DFT results

La2Ni2GeSi (space group P4mm), neutral Ni-on-Ge antisite, 24-atom cell; r2SCAN; average nearest-neighbor outward relaxation at the defect site 0.110 Å; maximum host-atom displacement Δr_max 0.132 Å
tetragonal BaCu2O2 (space group I41/amd), point defect Au(Cu), on 1 of 12 sublattice sites; HSE06; cell parameter a 5.780 Å; cell parameter along the c axis 10.08 Å; average nearest-neighbor distance at the 2-coordinate dopant site 2.020 Å; relative variation of the volume per atom 1.237 %
monoclinic Be3SeS2 (space group C2/m); SOGGA11; hole effective mass (harmonic mean over directions) 0.605 m_e
trigonal TiNi3Zn2 (space group P-3m1), point defect Ag(Zn) (site 1 of 3), on 1 of 12 sublattice sites; r2SCAN; DOS within ~0.4 eV of E_F 0.659 states/eV per atom
tetragonal Sr2AlNbO6 (space group I4/m), neutral point defect v(Sr), 40-atom cell, μ_i = μ_i(pure element); SevenNet-l3i5 (machine-learned potential); formation enthalpy 8.03 eV
Mo2Se3Te (space group R3m); HSE06; calculated largest energy gap near the Fermi level 1.016 eV; calculated energy gap between occupied and unoccupied states 1.016 eV; vs lab value: Mo2Se3Te (alloy, P63/mmc): optical gap = 1.42 eV (1 layer, photoluminescence peak)
alpha-Sn (space group Fd-3m), point defect Al(Sn), x_Al = 6.25%; LDA; DOS within ~0.4 eV of E_F 0.205 states/eV per atom
WMo8Pt3 (space group P2/m), neutral Mo vacancy (site 1 of 5), 24-atom cell, from the pure elements; PBEsol; formation enthalpy 2.71 eV
monoclinic Tl2Cu2HfS4 (space group C2/m); PET-MAD-S 1.6 (machine-learned potential); bulk modulus B_0 43 GPa
trigonal ZrNi8Zn3 (space group P3m1), point defect Cd(Zn) (next to 12 Ni, 1 Zn and 3 Zr), on 1 of 9 sublattice sites; PET-MAD-S 1.6 (machine-learned potential); substitution energy 0.30 eV
orthorhombic Mg3PdCu (space group Cmcm), (100) surface, 4.5 Å thin film; HSE06 (remark: doubtful); vacuum work function 3.50 eV
tetragonal Sr8PtBi5 (space group I-4), neutral point defect v(Bi) (site 2 of 2), 28-atom supercell; PBEsol; DOS within ~0.4 eV of E_F 0.243 states/eV per atom
tetragonal Ir4Co (space group I4/m); SCAN+rVV10; magnetization M 0.45 μB/atom
orthorhombic ordered In0.5Ga0.5As (space group Pmc21), neutral point defect v(Ga), 32-atom supercell; r2SCAN; average nearest-neighbor outward relaxation at the defect site -0.219 Å; maximum host-atom displacement Δr_max 0.289 Å
ScCoC2, (100) film, about 12 Å thick, with Fe for the outermost Co; r2SCAN (remark: doubtful); calculated band gap 0.00 eV
CaZn11 (space group I41/amd), neutral Zn vacancy (site 3 of 3), 24-atom cell; HSE06; DOS within ~0.4 eV of E_F 0.203 states/eV per atom